{"compound": "tetragonal Sc5Ag4Cd", "space_group": "No. 123", "method": "hybrid DFT (HSE06)", "volume [Å³ per atom]": 21}
{"compound": "orthorhombic Li2CaAsP", "space_group": "No. 42", "system": "Fmm2 order", "method": "WC", "remark": "doubtful: it includes the strain energy of another functional's geometry", "energy relative to the I4mm order [meV/atom]": -0.803}
{"compound": "Sr2Sc2O5", "space_group": "P4/mmm", "method": "vdW-DF2", "remark": "without LO-TO splitting", "highest zone-center phonon frequency [cm⁻¹]": 736}
{"compound": "monoclinic NO2", "space_group": "No. 14", "method": "DFT (LDA)", "remark": "doubtful", "hole mass (harmonic mean over directions) [m_e]": 1.250}
{"compound": "monoclinic Ti2Pd3Au4", "space_group": "No. 12", "method": "DFT (r2SCAN)", "volume [Å³ per atom]": 16}
{"compound": "rhombohedral Y3Ni3Mg2N2", "space_group": "No. 166", "method": "hybrid DFT (HSE06)", "density of states within about 0.4 eV of the Fermi level [states/eV per atom]": 0.334}
{"compound": "trigonal ordered W0.75Mo0.25Mn2", "space_group": "No. 156", "method": "SCAN", "computed band gap [eV]": 0.0}
{"compound": "monoclinic Sc3Se2S2", "space_group": "No. 12", "method": "DFT (PBEsol)", "volume [Å³ per atom]": 22}
{"compound": "cubic Mg6Si2NF", "space_group": "No. 225", "system": "-0.8% biaxial strain in the (111) plane", "method": "BLYP", "computed band gap [eV]": 0.0}
{"compound": "monoclinic PdAuAg2Sn6", "space_group": "No. 3", "method": "optB86b-vdW", "remark": "doubtful: it includes the strain energy of another functional's geometry", "formation energy [eV per atom]": -0.1}
{"compound": "In2Se", "space_group": "Fmm2", "system": "at 6 GPa", "method": "TM", "volume [Å³ per atom]": 22}
{"compound": "trigonal Mg3Hg3Se4Te2", "space_group": "No. 156", "system": "at 2 GPa", "method": "r²SCAN0", "computed band gap [eV]": 1.3}
{"compound": "hexagonal BaMgAu", "space_group": "No. 189", "method": "TM", "remark": "doubtful: the cells may differ in a second way, such as a distortion that only some of them made, so their differences needn't come from the stated change", "density of states within about 0.2 eV of the Fermi level [states/eV per atom]": 0.785}
{"compound": "Ge3Si13", "space_group": "R3m", "system": "on the lattice of Sn3Si13", "method": "hybrid DFT (HSE06)", "computed smallest direct gap [eV]": 1.616}
{"compound": "HfW2O8", "space_group": "P-3m1", "system": "-2% biaxial strain in the (0001) plane", "method": "rev-vdW-DF2", "energy relative to the unstrained cell [meV/atom]": 4.522, "mean in-plane stress, positive in tension [GPa]": -2.347}
{"compound": "MgTe", "space_group": "P42/mnm", "method": "r²SCAN+SOC", "volume [Å³ per atom]": 35, "expt.": "MgTe (P63mc): volume = 33.00 Å³/atom (diffraction)"}
{"compound": "tetragonal InAl4As4Sb", "space_group": "No. 119", "method": "DFT (r2SCAN)", "hole mass (harmonic mean over directions) [m_e]": 0.223}
{"compound": "rhombohedral ordered Hf0.25Ti0.75O2", "space_group": "No. 166", "method": "GW (G0W0 from r²SCAN)", "computed smallest direct gap [eV]": 2.766}
{"compound": "orthorhombic Zr3Sc3Rh4In6", "space_group": "No. 38", "system": "at 8 GPa", "method": "SCAN+rVV10", "volume [Å³ per atom]": 18}
{"compound": "rhombohedral Cs2FeSe2O6", "space_group": "No. 166", "method": "hybrid DFT (HSE06)", "net magnetic moment [μB per atom]": 0.4}
{"compound": "La2Cu2AlInGa4", "space_group": "Pmm2", "method": "DFT (PBEsol)", "volume [Å³ per atom]": 19}
{"compound": "Ti2HfC", "space_group": "P63/mmc", "method": "hybrid DFT (HSE06)", "elastic constant C33 [GPa]": 247.7, "elastic constant C44 [GPa]": 62.24, "Poisson's ratio (Hill average)": 0.278, "longitudinal speed of sound in a polycrystal [km/s]": 5.609, "transverse speed of sound in a polycrystal [km/s]": 3.113, "elastic Debye temperature [K]": 416.3}
{"compound": "tetragonal Cs2HfClBr5", "space_group": "No. 107", "system": "on the lattice of Cs2TiClBr5", "method": "LAK", "remark": "doubtful", "hole mass (harmonic mean over directions) [m_e]": 1.250}
{"compound": "Mg2ScWO6", "space_group": "R3", "system": "R3 order with 100% unlike pairs", "method": "PET-OMat-S (machine-learned potential)", "volume [Å³ per atom]": 11}
{"compound": "TaMoW2", "space_group": "Fm-3m", "method": "vdW-DF2", "remark": "without LO-TO splitting", "highest zone-center phonon frequency [cm⁻¹]": 202}
{"compound": "TaMnNi5Rh", "space_group": "Pmmm", "system": "+1.6% uniaxial strain along [010]", "method": "PET-OMat-S (machine-learned potential)", "volume [Å³ per atom]": 12}
{"compound": "Sr2Ag2PSb", "space_group": "P-6m2", "system": "at 0.5 GPa", "method": "DFT (r2SCAN)", "volume [Å³ per atom]": 26}
{"compound": "orthorhombic CrRuP", "space_group": "No. 62", "system": "at 5 GPa", "method": "DFT (PBEsol)", "net magnetic moment [μB per atom]": 0.0}
{"compound": "rhombohedral AgAu", "space_group": "No. 166", "method": "DFT (PBEsol)", "computed band gap [eV]": 0.0}
{"compound": "tetragonal Sn4PbSe5", "space_group": "No. 87", "system": "+2.4% uniaxial strain along [100]", "method": "PET-MAD-S 1.6 (machine-learned potential)", "volume [Å³ per atom]": 28}
{"compound": "cubic ZrS", "space_group": "No. 216", "method": "PET-OMat-S (machine-learned potential)", "energy relative to the P4/nmm structure [meV/atom]": 509.5}
{"compound": "rhombohedral Sc4CoPt2Pd", "space_group": "No. 166", "method": "DFT (PBEsol)", "formation energy [eV per atom]": -0.9}